Calculated properties

Compound & Space group & Case & observed & Method & Result \\
\hline
BaSrCuO$_{3}$ & #44 & +2% isotropic strain within the (001) plane & - & SevenNet-0+D3(BJ) (machine-learned potential) & strain energy per atom 5.989 meV/atom; ⟨σ$_{∥}$⟩ (tension positive) 2.887 GPa \\
Ta$_{2}$Re$_{2}$SeTe$_{7}$ & #156 & - & - & rVV10 & mean atomic volume 27 Å³ per atom \\
layered alpha-lithium aluminium oxide & - & +2.4% isotropic strain within the (0001) plane & - & PBEsol+D3 & strain energy per atom 13.48 meV/atom; ⟨σ$_{∥}$⟩ (tension positive) 10.80 GPa \\
α-tungsten silicide & - & -0.75% isotropic strain within the (100) plane & unstrained WSi2 (I4/mmm): density 9.8 g/cm³; unstrained WSi2 (MoSi2 type, I4/mmm): a = 3.212, c = 7.835 Å & GGA-PBE & lattice parameter c 7.818 Å; crystal density 9.800 g/cc; mean NN distance 2.599 Å; minimum first-shell coordination distance d$_{min}$ of W 2.613 Å; distance from tungsten to the furthest atom in its first coordination sphere 2.623 Å; strain along the (100) plane normal 0.393 % \\
ordered CsCl$_{0.5}$Br$_{0.5}$ & #123 & - & - & HSE & computed minimum direct energy gap 5.904 eV \\
Sc$_{2}$GaAlO$_{6}$ & #146 & - & - & HSE03 & computed minimum direct energy gap 5.981 eV \\
Sr$_{2}$TiSnO$_{6}$ & #38 & cell parameters taken from Ba$_{2}$TiSnO$_{6}$ & - & LDA+U & average electron effective mass 0.34 m_e \\
Ba2TiSnO6 & Fm-3m & - & - & PW91 & computed E$_{g}$ 2.9 eV \\
ZrWCB & #160 & - & - & rSCAN & computed E$_{g}$ 0.0 eV \\
ordered In$_{0.5}$Al$_{0.5}$P & #115 & -1% [110] uniaxial strain & - & GGA-PBE & a 4.030 Å; lattice parameter c 5.747 Å; crystal density 3.626 g/cc; mean NN distance 2.440 Å; minimum first-shell coordination distance d$_{min}$ of P 2.402 Å; distance from phosphorus to the furthest atom in its first coordination sphere 2.551 Å \\
wurtzite indium monophosphide & - & - & InP (P63mc): band gap 1.42 eV (nanostructure, 300 K, photoluminescence) & TASK & computed E$_{g}$ 1.7 eV \\
SrPbTi$_{2}$O$_{6}$ & #44 & uniaxial ε_[001] = +3%, ε$_{⊥}$ = 0 & - & r²SCAN & harmonic mean of the directional hole effective masses 1.211 m_e; strain energy per atom 5.845 meV/atom; longitudinal stress in uniaxial tension (+) or compression (−) 4.725 GPa \\